Calculated properties

crystal & space group & system & experiment & functional & remark & result \\
\hline
CdHgSeTe & P3m1 & -2% biaxial strain in the (0001) plane & - & TPSS & - & energy difference ΔE with respect to the unstrained lattice 5.735 meV atom⁻¹; mean biaxial stress (tension positive) -1.387 GPa \\
O6Se2TiZr3 & Pm & at 6 GPa & - & DFT-r2SCAN & - & mh* (harmonic average over directions) 0.592 m0 \\
Ba4SrZr5O15 & Cmmm & - & - & r²SCAN+rVV10 & - & effective mass of electrons 0.51 m0 \\
ordered GaP0.25As0.75 & Pmm2 & - & - & PET-OMat-S (machine-learned potential) & - & cell volume per atom 23.0 Å³/atom \\
GaInO6Y2 & P-6m2 & +2.4% shear strain between [11-20] and [0001] & - & DFT-PBE & - & effective mass of electrons 0.37 m0 \\
GaN8Sc4Y3 & Pmmm & - & - & HSE06+D3(BJ)-ATM & - & theoretical lowest direct band-gap energy E_dir 1.145 eV \\
ordered Ge0.2Si0.8C & P3m1 & - & - & GFN1-xTB (tight binding) & - & theoretical lowest direct band-gap energy E_dir 2.929 eV \\
Li4Mg2SiSn & Cmm2 & - & - & MACE-MPA-0 (machine-learned potential) & - & bulk elastic modulus 40 GPa \\
zinc blende indium antimonide & F-43m & - & volume = 33.85 Å³/atom (diffraction) & DFT-PBE & - & cell volume per atom 36.2 Å³/atom \\
Bi2SeTe2 & - & isolated sheet & - & PBE0@PBE & - & electron affinity 4.08 eV \\
PbSb2O6 & R3 & - & - & DFT-PBE & - & elastic stiffness c13 14.17 GPa; elastic stiffness c33 121.3 GPa; elastic stiffness c44 28.07 GPa; VRH Poisson's ratio 0.292; longitudinal sound velocity vl (polycrystalline) 3.340 km/s; polycrystalline transverse sound velocity 1.810 km/s \\
Al2BiLaO6 & R32 & +2.25% shear strain between [1-100] and [0001] & - & DFT-PBE & doubtful: the cells may differ in a second way, such as a distortion that only some of them made, so their differences needn't come from the stated change & effective mass of electrons 0.36 m0 \\